Crystal  Symmetry  Case  Functional  Remark  Result  experiment
NaYSeS  Cm  -  SevenNet-0 (machine-learned potential)  -  bulk modulus 41 GPa  -
rhombohedral TaSiC2(11-20) surface  R3m, no. 160  8.0 Å thick  DFT-r2SCAN  -  work function 4.15 eV  -
Hf2Si3C5  Cm  V substituting for Hf (site 1 of 2), 1 in 6  WC  doubtful: it includes the strain energy of another functional's geometry  substitution energy 0.44 eV  -
Ni3Fe  Pmmn  -  SevenNet-0 (machine-learned potential)  -  volume 11.0 Å³/atom  Ni3Fe (Pm-3m): volume 11.14 Å³/atom (diffraction)
cubic Mg4SnSiO8  F-43m, no. 216  neutral Sn-on-Mg antisite, 28-atom supercell  DFT-r2SCAN  -  mean outward shift of the defect site's first shell of neighbours 0.162 Å; largest shift of a host atom 0.469 Å  -
Ga3Al2P4As  Imm2  -  HSE06@PBE  -  calculated band gap 2.11 eV  -
HfSn2S4Se2  P3m1  neutral Se vacancy (next to 3 Hf), 36-atom cell  PBE+D3(BJ)  doubtful: the moment doesn't fit the electron count, so bands are partly filled on this k-mesh  net spin moment of the cell 0.668 μB; largest spin moment on one atom 0.047 μB  -
HfSeS  -  atomically thin sheet  DFT-r2SCAN  -  electron affinity 4.97 eV  -
rhombohedral SbAsI6  R3, no. 146  atomically thin sheet, 2L  r2SCAN+rVV10  doubtful  ionization energy 6.16 eV  -
trigonal Cd2ZnSeTe2  P3m1, no. 156  -  DFT-PBEsol  -  calculated smallest direct gap 0.343 eV  -
Mg2Cu3Si  P63/mmc  -  AM05  -  density of states within about 0.4 eV of the Fermi level 0.223 states/eV per atom  -
Cs4Ba3Na5  Amm2  -  MS2  -  density of states within about 0.4 eV of the Fermi level 1.037 states/eV per atom  -
PtCu3  C2/m  (010) surface, 8.1 Å film  MEAM (force field)  -  surface energy 1.71 J/m2  -
TaSn2S5Se  Cm  sheet, 1 layer  PBE+D3(BJ)  -  density of states within about 0.2 eV of the Fermi level 0.213 states/eV per atom  -
2H-tungsten ditelluride  P63/mmc, no. 194  atomically thin sheet, 2L  rev-vdW-DF2  doubtful  mean spacing of the layers 7.107 Å  -
Sn2SSe3  Pm  neutral Sn-on-Se antisite (site 2 of 3), 24-atom cell, from the pure elements  PBE+D3  doubtful: it includes the strain energy of another functional's geometry  formation energy 0.97 eV  -
monoclinic Zr5CN4(1 0 0) surface  C2/m, no. 12  4.7 Å thick  PET-OMAD-S (machine-learned potential)  -  surface energy 2.95 J/m2  -
rhombohedral NaSc3HgSb3As  R3m, no. 160  -  DFT-PBE  doubtful: the gap is so narrow that the bands may be inverted  hole mass (harmonic mean over directions) 0.524 m_e  -
MnFe2Co2  Imm2  Ir substituting for Co (next to 3 Co, 5 Fe and 4 Mn), 1 in 14  DFT-PBEsol  doubtful  substitution energy -0.28 eV  -
rhombohedral ordered Ge1.5Si1.5N4  R-3m, no. 166  neutral N vacancy (next to 1 Ge and 3 Si), 28-atom supercell, referenced to the pure elements  MACE-MPA-0 (machine-learned potential)  -  formation energy 3.96 eV  -
tetragonal ordered AlP0.8As0.2(1 0 0) surface  I-4, no. 82  17.6 Å thick  DFT-HSE06  -  ionization energy 5.54 eV  -
rock-salt cadmium selenide  -  -  DFT-PBEsol  -  volume 22.2 Å³/atom  CdSe (P63mc): volume 28.05 Å³/atom (diffraction)
Ga2AlSb3  C2221  (110) surface, 17.4 Å film  DFT-PBEsol  -  electron affinity 4.10 eV  -
orthorhombic BN (boron nitride)  Fmm2, no. 42  neutral N vacancy, 24-atom simulation cell, N-rich chemical potentials  MACE-MPA-0 (machine-learned potential)  doubtful: it includes the strain energy of another functional's geometry  formation energy 6.53 eV  -
hexagonal AgAl  P-6m2, no. 187  neutral Ag vacancy, 36-atom supercell  DFT-PBEsol  -  density of states within about 0.4 eV of the Fermi level 0.244 states/eV per atom  -
N-phase sodium niobate  -  Hf substitutional on Nb, 1 of 6 replaced  DFT-PBE  doubtful  substitution energy 0.60 eV  -
monoclinic InSb3Se2Te4(0 1 0) surface  Cm, no. 8  4.2 Å thick  DFT-PBE  -  mean distance to the nearest neighbour 2.685 Å; distance between the film's outermost nuclei 6.706 Å; shortest distance between two atoms 2.569 Å  -
ordered HfS1.5Se0.5  -  neutral S vacancy (site 1 of 3) in a sheet, 36-atom supercell, referenced to the pure elements  DFT-PBEsol  -  formation energy 3.44 eV  -
CaSi (calcium monosilicide)  -  thin film exposing the (100) face, around 11 Å in thickness  DFT (LDA)  -  calculated band gap 0.00 eV  -
hexagonal Nb2CrCo3  P63/mmc, no. 194  -  DFT-r2SCAN  -  lattice constant a 4.813 Å; lattice constant c 7.569 Å  -
Co2Pd  I4/mmm  -  DFT-PBEsol  -  density of states within about 0.4 eV of the Fermi level 1.025 states/eV per atom; spin polarisation near the Fermi level -66.29 %; largest spin moment on one atom 1.846 μB  -
In2Ga2As3Sb  Amm2  -  PET-OMAD-S (machine-learned potential)  -  shear modulus (Hill average) 26.97 GPa; Young's modulus (Hill average) 69.21 GPa; Poisson's ratio (Hill average) 0.283; Vickers hardness (empirical estimate) 4.073 GPa  -